Simulation summary

ZnAl2S4 in Fd-3m, neutral O interstitial, 28-atom cell | r²SCAN+D3(BJ) | calculated largest gap near EF 2.282 eV | calculated energy gap between occupied and unoccupied states 2.282 eV [experiment: undoped ZnAl2S4 (spinel, Fd-3m): band gap = 3.42 eV]
NaLiNb2O6 in R3, #146 | r²SCAN+rVV10 | calculated largest gap near EF 3.607 eV | calculated energy gap between occupied and unoccupied states 3.607 eV
TiSiC2 in P3m1, #156, N_C (site 6 of 8), on 1 of 24 sublattice sites | LDA (remark: doubtful) | M_tot per cell 0.000 μB | highest spin moment of any atom 0.000 μB
ordered Cd0.5Zn0.5Te in Cm, #8, (0 1 0) facet, 6.6 Å thin film | GGA-PBEsol | specific surface energy 0.31 J m-2
Na2PtH6 in Fm-3m | LDA | calculated band-gap energy 3.11 eV
ordered Ge0.5Si1.5C3 in Cm, #8, Ga_Si (site 3 of 3), 16.7% Ga doping | GGA-PBE | volume change per atom 0.855 %
fcc Co, (1 1 0) facet, 12.4 Å thin film | SevenNet-0 (machine-learned potential) | specific surface energy 2.27 J m-2 [experiment: Co (Fm-3m): mean surface energy = 2.282 J/m² (high temperature, near melting point)]
K3BiO3 in P213, #198, Pb_Bi, on 1 of 4 sublattice sites | GGA-PBEsol | M_tot per cell 1 μB | highest spin moment of any atom 0.186 μB
In6NP5 in P2, #3, In_P⁰ (site 3 of 3), 24-atom simulation cell | r²SCAN (remark: doubtful) | M_tot per cell 0.221 μB | highest spin moment of any atom 0.035 μB
reidite (ZrSiO4), (0 0 1) facet, 7.8 Å thin film | HSE06@PBE | calculated minimum direct band gap 6.375 eV
Ta8CoNi3 in P422, #89 | EAM (force field) | transverse acoustic velocity vT in polycrystalline form 1.827 km/s | Debye temperature from elastic constants 245.6 K
InGa3Se3S in P3m1, #156, S_i⁰, 32-atom simulation cell | HSE06@PBE | calculated energy gap between occupied and unoccupied states 1.368 eV
ZnTiO3 in Pna21, #33 | GGA-PBE | average electron effective mass 1.78 m_0
zinc-blende ZnS in F-43m, #216, (1 1 0) facet, 9.6 Å thin film | PBEsol+D3 | electron affinity (EA) 3.42 eV [experiment: electron affinity = 3.8 eV ((110) face, photoemission ionisation energy minus band gap)]
CsTlClI in P4mm, #99 | LDA (remark: doubtful: it includes the strain energy of another functional's geometry) | formation enthalpy -1.41 eV/atom
In3AlP2As2 in Pm, #6 | PET-OMAD-S (machine-learned potential) | volume per atom 25.4 Å³/atom
In2AlGaP4 in Cm, #8, (0 1 0) facet, 10.1 Å thin film | PBE0@PBE | electron affinity (EA) 3.70 eV
W5Ge3 in P63/mcm, #193, V_Ge⁰, 32-atom simulation cell | r²SCAN | N(E) within ~0.4 eV of EF 0.607 states/eV per atom
Sn3GeSi2N8 in Pm, #6, C_N (site 2 of 8), 6.25% C doping | HSE (remark: doubtful) | calculated largest gap near EF 1.874 eV
TaTi3Si4 in Pmmm, #47 | optB88-vdW (remark: doubtful: it includes the strain energy of another functional's geometry) | formation enthalpy -0.35 eV/atom
NbWSe4 in P-6m2, #187, Se_W⁰, vs. pure elements, 24 atoms/cell | LDA (remark: doubtful: it includes the strain energy of another functional's geometry) | formation enthalpy 4.18 eV
cubic AlP, (1 1 0) facet, 15.5 Å thin film | GGA-PBEsol | electron affinity (EA) 4.60 eV
GeSiC in P3m1, #156, (11-20) facet, 9.9 Å thin film | GGA-PBEsol | mean NN distance 1.972 Å | film thickness (nucleus to nucleus) 10.16 Å | minimum nearest-neighbour distance 1.814 Å
TiMoS2Te2 in P3m1, #156, Cl_S (next to 3 Mo), on 1 of 8 sublattice sites | r²SCAN+D3(BJ) | substitution energy 0.49 eV